cubic K2SeBr6 (Fm-3m): theory against experiment

Volume: calculated: PET-MAD-S 1.6 (machine-learned potential) 32.12 Å³/atom; vdW-DF-cx 31.34 Å³/atom; PBE 33.77 Å³/atom; PBE+D3(BJ) 31.21 Å³/atom; revPBE 37.44 Å³/atom | experiment: 30.91 Å³/atom (diffraction)
Lattice constant a: calculated: PBE 10.67 Å | experiment: 10.38 Å (K2PtCl6 type (J1_1)); 10.36 Å (K2PtCl6 type)